Within DFT (LDA), Mg6PtRh2 (P-3m1) ((0001)-plane biaxial strain: +2%, cell clamped out of plane) is found to have a theoretical band gap Eg of 0.00 eV.
Li4Ba2SrCaP4 (C2/m) (+1.5% uniaxial strain along [100], other dimensions held) was studied in DFT-HSE06, where its theoretical band gap Eg equals 1.62 eV.
GeMg2O4 (Cmc21) was studied in vdW-DF3-opt2, where its theoretical band gap Eg equals 3.49 eV. Experiment gives GeMg2O4 (spinel, Fd-3m) an optical gap of 5.1 eV (film, spectroscopic ellipsometry).
RbAuI4O12 (C2) was studied in M06-HF, where its theoretical band gap Eg equals 10.08 eV. In the lab, it shows a band gap of 2.5 eV.
C (P43212) was studied in B1WC, where its theoretical band gap Eg equals 6.21 eV. Experiment gives C (phase not stated) a band gap of 5.47 eV (indirect).
Within DFT (LDA), Ge2Ni2Ru5Si2 (P3m1) (keeping the Co5Ni2Si2Ge2 lattice) is found to have a theoretical band gap Eg of 0.00 eV.
FePbSn (Ima2) (AFM, alternating (110) planes) was studied in DFT-HSE06 (remark: doubtful: the cell isn't fully relaxed), where its theoretical band gap Eg equals 0.00 eV.
Within MS-B86bl, MnAl (P4/mmm) (spins parallel) is found to have a theoretical band gap Eg of 0.00 eV.